DFT results

LuHAt2 (P63/mmc), at 1 GPa; rVV10; volume 26.9 Å³ per atom
Ag2Ga2STe3 (C2); DFT-r2SCAN; hole mass (harmonic mean over directions) 0.226 m_e
Rh5Co (No. 123), 1.5 GPa; DFT-PBEsol; density of states within about 0.4 eV of the Fermi level 1.368 states/eV per atom; highest zone-centre vibration of the computed cell 259.0 cm⁻¹; largest spin moment on one atom 1.543 μB
TaRu5Si4 (No. 123), biaxial ε∥ = -0.75%, (110) plane; DFT-r2SCAN; volume 12.9 Å³ per atom
InGaO3 II; DFT-r2SCAN; volume 11.6 Å³ per atom [experimental value: volume 11.42 Å³/atom (diffraction)]
MgV2Br6 (C2/m); r2SCAN+D3(BJ) (remark: not the ground state); lowest optical phonon at the zone centre (negative if imaginary) 60.04 cm⁻¹
Te2Se (No. 160), biaxial ε∥ = -1.2%, (0001) plane; r2SCAN+rVV10; volume 30.6 Å³ per atom
HfIrCu (No. 63), biaxially strained by +1.6% in the (010) plane, cell otherwise fixed; PET-OMat-S (machine-learned potential) (remark: without LO-TO splitting); top optical phonon 218 cm⁻¹
ordered CdS0.25Se0.25Te0.5 (No. 38); PET-OMAD-S (machine-learned potential); volume 30.1 Å³ per atom
HfSnS2Se2 (No. 164), biaxial ε∥ = -1%, (0001) plane; PET-MAD-S 1.6+D3(BJ) (machine-learned potential); volume 23.7 Å³ per atom
SrAg5 (No. 191); r2SCAN+SOC; volume 21.6 Å³ per atom [experimental value: volume 21.47 Å³/atom (diffraction)]
Sn3InO (No. 221), biaxial ε∥ = +1%, (001) plane; DFT-PBEsol; computed band gap 0.00 eV
HfZrCO (P4/mmm), on the lattice of HfZrCN; DFT-r2SCAN; mean distance to the nearest neighbour 2.302 Å; mean distance from the O site to its 6 nearest neighbours 2.306 Å
Ti2InSb3 (No. 115); DFT-HSE06 (remark: doubtful: it includes the strain energy of another functional's geometry); energy of formation -0.29 eV per atom
Mg2Cu6B (Fm-3m); DFT-HSE06; bulk modulus 103 GPa
HfSSe (P3m1), -2.4% biaxial strain in the (0001) plane; r2SCAN+D3(BJ); lattice constant a 3.602 Å; lattice constant c 18.31 Å; density 7.011 g/cm³; mean distance to the nearest neighbour 2.577 Å; shortest distance from Se to its first shell of neighbours 2.635 Å; longest distance from Se to its first shell of neighbours 2.648 Å
PtAl4Sn (No. 123), keeping the PtAl4Ge lattice; DFT-PBEsol; density of states within about 0.2 eV of the Fermi level 0.220 states/eV per atom; Drude plasma energy (mean over directions) 4.396 eV; Drude plasma energy (in the basal plane) 4.425 eV; Drude plasma energy (along c) 4.338 eV; resistivity times mean free path, ρλ (mean over directions) 22.25 10⁻¹⁶ Ω m²; resistivity times mean free path, ρλ (in the basal plane) 22.34 10⁻¹⁶ Ω m²
TiWGe2Si2 (No. 5); r2SCAN+rVV10+SOC; volume 14.5 Å³ per atom
CrB2 (P63/mmc); DFT-HSE06; volume 7.6 Å³ per atom [experimental value: CrB2 (P6/mmm): volume 7.82 Å³/atom (diffraction)]
P2O5 (No. 43); GW (G0W0 from r2SCAN); computed smallest direct gap 9.239 eV
Cs2Pd3Se4 (No. 69), keeping the Cs2Ni3Se4 lattice; DFT-HSE06; computed smallest direct gap 1.885 eV
Sr4N2HI (No. 166), keeping the Ba4N2HI lattice; DFT-r2SCAN (remark: without LO-TO splitting); top optical phonon 532 cm⁻¹
PbFCl-type ZrOS; v2-sregTM; computed band gap 0.98 eV
Ti3TaC (No. 221); DFT-PBEsol (remark: without LO-TO splitting); top optical phonon 621 cm⁻¹
Mg3CdZn2Se6 (No. 1); DFT-HSE06 (remark: doubtful: it includes the strain energy of another functional's geometry); energy of mixing from Mg2ZnSe3 and Cd2ZnSe3 in the Cc structure 0.052 meV/atom
MgY3O (No. 221), keeping the MgSc3O lattice; DFT-r2SCAN; density of states within about 0.2 eV of the Fermi level 0.507 states/eV per atom
LiScO2 (I-42d); r2SCAN+D3(BJ); mean electron mass 1.01 electron masses
Pd2NiGe4 (No. 166); DFT-PBEsol; volume 16.2 Å³ per atom
NiFe5 (No. 10); BEEF-vdW (remark: doubtful: it includes the strain energy of another functional's geometry); energy of formation 0.07 eV per atom
SrS3 (No. 7); r2SCAN+D3(BJ)-ATM; hole mass (harmonic mean over directions) 0.950 m_e
Y3Zn2CdIn6 (No. 12), uniaxial strain ε = -1% along [010]; PET-OMAD-S (machine-learned potential); volume 22.2 Å³ per atom
Fe2Si (No. 164); DFT-HSE06 (remark: doubtful: the cells may be in different spin or electronic states, so their differences needn't come from the stated change); net moment 1.64 μB per atom